{"compound": "TaVSe5", "space_group": "I4mm, tetragonal", "system": "at a pressure of 2 GPa", "method": "PET-OMat-S (machine-learned potential)", "volume per atom [A^3/atom]": 36.0}
{"compound": "monoclinic HfO2", "space_group": "P21/c", "method": "SevenNet-l3i5 (machine-learned potential)", "volume per atom [A^3/atom]": 11.7, "experimental value": "volume = 11.53 Å³/atom (diffraction)"}
{"compound": "ZrWSe4", "space_group": "P2/m", "method": "optB88-vdW", "volume per atom [A^3/atom]": 23.4}
{"compound": "butter of arsenic (AsCl3)", "space_group": "P212121, orthorhombic", "system": "uniaxially strained by -3% along [001]", "method": "MACE-MPA-0+D3(BJ) (machine-learned potential)", "volume per atom [A^3/atom]": 30.3}
{"compound": "copper antimony ditelluride (CuSbTe2)", "space_group": "R3m, rhombohedral", "method": "GGA-PBEsol", "volume per atom [A^3/atom]": 30.4}
{"compound": "WMo3N4", "space_group": "C2/m", "method": "GGA-PBEsol", "volume per atom [A^3/atom]": 9.8}
{"compound": "Sn4SSe3", "space_group": "P-1, triclinic", "method": "rVV10", "remark": "doubtful: the k-mesh, or the interpolation on it, may be too coarse", "volume per atom [A^3/atom]": 27.8}
{"compound": "Ca2FePtAs2", "space_group": "Pmc21, orthorhombic", "method": "GGA-PBE", "volume per atom [A^3/atom]": 21.2}
{"compound": "YbReMnSb2", "space_group": "P3m1, trigonal", "system": "at a pressure of 1 GPa", "method": "MS2", "remark": "doubtful", "volume per atom [A^3/atom]": 22.0}
{"compound": "CaZn2Sb2", "space_group": "P-3m1", "method": "GGA-PBE", "volume per atom [A^3/atom]": 26.2, "experimental value": "volume = 25.50 Å³/atom (diffraction)"}
{"compound": "Pb2Sn2Se3S", "space_group": "I4/mmm, tetragonal", "system": "at a pressure of 1.5 GPa", "method": "GGA-PBE", "volume per atom [A^3/atom]": 27.5}
{"compound": "ruthenium diselenide (RuSe2)", "space_group": "P42/mnm, tetragonal", "method": "vdW-DF2", "volume per atom [A^3/atom]": 23.6, "experimental value": "RuSe2 (Pa-3): volume = 17.41 Å³/atom (diffraction)"}
{"compound": "Rb3K3Ag2O2", "space_group": "Pmmm, orthorhombic", "method": "GGA-PBE", "volume per atom [A^3/atom]": 33.9}
{"compound": "Hg2SSe", "space_group": "R3m, rhombohedral", "method": "GGA-PBEsol", "volume per atom [A^3/atom]": 27.2}
{"compound": "Ni3Cu5", "space_group": "Cm, monoclinic", "system": "(001) plane strained biaxially by +1.5%", "method": "GGA-PBEsol", "volume per atom [A^3/atom]": 11.1}
{"compound": "SiGe", "space_group": "P3m1, trigonal", "system": "uniaxially strained by -2% along [0001]", "method": "GFN1-xTB (tight binding)", "volume per atom [A^3/atom]": 22.8}
{"compound": "Pb2BiVO6", "space_group": "P4/mmm, tetragonal", "system": "at a pressure of 3 GPa", "method": "SevenNet-0 (machine-learned potential)", "remark": "not the ground state", "volume per atom [A^3/atom]": 14.2, "experimental value": "Pb2BiVO6 (Pc) at ambient pressure: volume = 16.36 Å³/atom (diffraction)"}
{"compound": "orthorhombic zinc silicon nitride", "system": "(010) plane strained biaxially by -2%", "method": "PET-MAD-S 1.6 (machine-learned potential)", "volume per atom [A^3/atom]": 10.0}
{"compound": "TcN", "space_group": "P63/mmc", "method": "vdW-DF2", "volume per atom [A^3/atom]": 10.6}
{"compound": "PdAgCu2", "space_group": "P4/mmm, tetragonal", "system": "(001) plane strained biaxially by -1.5%", "method": "EAM (force field)", "volume per atom [A^3/atom]": 14.1}
{"compound": "Y3Sc2InN6", "space_group": "P3m1", "method": "GGA-PBEsol", "volume per atom [A^3/atom]": 12.9}
{"compound": "PbZrO3", "space_group": "P4mm", "system": "+1.2% biaxial strain in the (100) plane", "method": "r²SCAN", "volume per atom [A^3/atom]": 14.9, "experimental value": "unstrained PbZrO3 (Pbam): volume = 14.25 Å³/atom (300 K, diffraction)"}
{"compound": "Ge2SbGaTe5", "space_group": "P3m1, trigonal", "method": "rVV10", "volume per atom [A^3/atom]": 30.0}
{"compound": "Hf2ZrNbO8", "space_group": "I-42m, tetragonal", "method": "MACE-MPA-0 (machine-learned potential)", "volume per atom [A^3/atom]": 11.4}
{"compound": "MoFeIn", "space_group": "I4mm", "method": "GGA-PBEsol", "volume per atom [A^3/atom]": 15.2}
{"compound": "CdZn4Te5", "space_group": "I-4m2, tetragonal", "system": "(001) plane strained biaxially by +1.5%", "method": "MACE-MPA-0 (machine-learned potential)", "volume per atom [A^3/atom]": 31.5}
{"compound": "AuGa3", "space_group": "Pm-3n, cubic", "system": "at a pressure of 5 GPa", "method": "GGA-PBE", "volume per atom [A^3/atom]": 17.4}
{"compound": "TaSeS", "space_group": "P-6m2, hexagonal", "method": "rev-vdW-DF2", "volume per atom [A^3/atom]": 21.0}
{"compound": "B2 AgZn", "method": "GGA-PBEsol", "volume per atom [A^3/atom]": 15.2, "experimental value": "volume = 15.72 Å³/atom (diffraction)"}
{"compound": "BST 50/50 (BaSrTi2O6)", "space_group": "R3m, rhombohedral", "system": "(0001) plane strained biaxially by -2%", "method": "rigid-ion Morse (force field)", "remark": "doubtful", "volume per atom [A^3/atom]": 12.1}
{"compound": "Ge4S2SeTe", "space_group": "Pm, monoclinic", "system": "(001) plane strained biaxially by -2%", "method": "rev-vdW-DF2", "volume per atom [A^3/atom]": 22.8}
{"compound": "Sc2O3", "space_group": "R3m", "method": "GGA-PBE", "volume per atom [A^3/atom]": 12.5, "experimental value": "Sc2O3 (Ia-3): volume = 11.92 Å³/atom (diffraction)"}